r2SCAN meta-GGA predicts that CrSeBr (Pmmn) has a mean electron mass of 0.68 m_e. r2SCAN meta-GGA predicts that KPdH2 (P4/mmm) has a density of 4.34 g/cm³, a cohesive energy of 2.68 eV/atom and a states at Fermi level of 0.113 per eV per atom. r2SCAN meta-GGA predicts that WP (P-6m2) has a density of 12.34 g/cm³, an energy above competing phases of -94 meV/atom, a cohesive energy of 6.10 eV/atom and a states at Fermi level of 0.36 per eV per atom. When WP (MnP-type, Pnma) is measured, the density is 12.3 g/cm³. r2SCAN, from the Fermi surface gives LiGe (I4mm) a mean plasma frequency of 8.49 eV. rev-vdW-DF2 predicts that scheelite-type NaIO4 has a volume of 14 Å³/atom. In experiments on it, the volume is 14.18 Å³/atom (diffraction). HSE06 hybrid DFT predicts that Lu3H2O3I (R3m) has a calculated band gap of 2.0 eV. r2SCAN+D4 predicts that PtI2 (Pnnm) has a volume of 34 Å³/atom. r2SCAN meta-GGA predicts that ZrV2H3 (R-3m) has a net moment of 0.0 μB/atom. r2SCAN+U gives Ba2CoCrO6 (Fm-3m) a largest atomic moment of 2.63 μB, a magnetisation of 0.00 T and a lead of parallel spins over the best other order of -18 meV per magnetic atom. r2SCAN meta-GGA predicts that KBaRu4As4 (Cmmm) has a calculated band gap of 0.0 eV. HSE06+D3 predicts that TaSe2Br2 (C2/m) has a net moment of 0.0 μB/atom. HSE06 hybrid DFT gives ScAsP4 (P21/m) an energy of formation of -0.5 eV/atom. r2SCAN+rVV10 predicts that PdH (P63/mmc) has a spin polarisation of the current, negative for the minority spin of 0.0 %, a root-mean-square Fermi velocity of 7.74 10⁵ m/s, a lowest plasma frequency of any direction of 6.51 eV, a resistivity times mean free path of 8.7 10⁻¹⁶ Ω m², a resistivity times mean free path, along the best axis of 8.7 10⁻¹⁶ Ω m² and a resistivity times mean free path, along the worst axis of 8.8 10⁻¹⁶ Ω m². HSE06 hybrid DFT predicts that K3TaF8 (P63mc) has a net moment of 0.0 μB/atom. r2SCAN+rVV10 predicts that NaCl-type LaSb has a density of 6.20 g/cm³, an energy above competing phases of -274 meV/atom, a cohesive energy of 5.01 eV/atom and a states at Fermi level of 0.07 per eV per atom. In the lab, LaSb (Fm-3m) shows a cohesive energy of 913 kJ/mol, or 4.73 eV per atom (heats of formation). r2SCAN meta-GGA predicts that CsLiWO4 (P63) has a density of 4.59 g/cm³, an energy above competing phases of 6 meV/atom and a cohesive energy of 5.50 eV/atom.